Calculations on monoclinic nickel tungsten oxide (NiWO4) (P2/c) with rev-vdW-DF2 (remark: without LO-TO splitting) yield a highest zone-center phonon frequency of 822 cm⁻¹. Experiment gives it a highest zone-centre phonon of 892 cm⁻¹ (monoclinic wolframite, single crystal, 300 K, polarized Raman scattering). Calculations on orthorhombic N1 Na1 O2 (Imm2) with BEEF-vdW (remark: without LO-TO splitting) yield a highest zone-center phonon frequency of 1306 cm⁻¹. In the lab, N1 Na1 O2 (Imm2) shows a highest zone-centre phonon of 1327 cm⁻¹ (powder, Raman). With BEEF-vdW, we obtain for Ti3AlC2 MAX phase (remark: without LO-TO splitting) a highest zone-center phonon frequency of 654 cm⁻¹. Experiment gives it a highest zone-centre phonon of 663 cm⁻¹ (by Raman scattering). Calculations on Cs2AgBiBr6 double perovskite with r2SCAN+D4 (remark: without LO-TO splitting) yield a highest zone-center phonon frequency of 178 cm⁻¹. Experimentally, it has a highest zone-centre phonon of 175 cm⁻¹ (single crystal, Raman spectroscopy at 532 nm). Calculations on Ta2AlC MAX phase (P63/mmc) with SCAN (remark: without LO-TO splitting) yield a highest zone-center phonon frequency of 672 cm⁻¹. Calculations on alpha-Na2IrO3 with PBE+D3 (remark: without LO-TO splitting) yield a highest zone-center phonon frequency of 536 cm⁻¹. With PBEsol, harmonic, on the crystal relaxed again in that, we obtain for tetragonal MgF2 (remark: without LO-TO splitting) a highest zone-center phonon frequency of 500 cm⁻¹. As measured, MgF2 (P42/mnm) has a highest zone-centre phonon of 515 cm⁻¹ (polarized Raman scattering at room temperature). With r2SCAN, harmonic, we obtain for monoclinic ZnWO4 (remark: without LO-TO splitting) a highest zone-center phonon frequency of 901 cm⁻¹. Measurements on it find a highest zone-centre phonon of 906 cm⁻¹ (Raman spectroscopy). With DFT-PBE, we obtain for rock-salt YbS (Fm-3m) (remark: without LO-TO splitting) a highest zone-center phonon frequency of 215 cm⁻¹. As measured, it has a zone-centre TO phonon of 203 cm⁻¹ (77 K, IR). With revPBE+D3, we obtain for stibnite Sb2S3 (Pnma) (remark: without LO-TO splitting) a highest zone-center phonon frequency of 327 cm⁻¹. Calculations on rhombohedral Cs4PbBr6 with BLYP (remark: without LO-TO splitting) yield a highest zone-center phonon frequency of 110 cm⁻¹. Experimentally, Cs4PbBr6 (R-3c) has a highest zone-centre phonon of 126 cm⁻¹ (film, Raman spectroscopy). With vdW-DF-cx, we obtain for rock-salt TiN (Fm-3m) (remark: without LO-TO splitting) a highest zone-center phonon frequency of 537 cm⁻¹.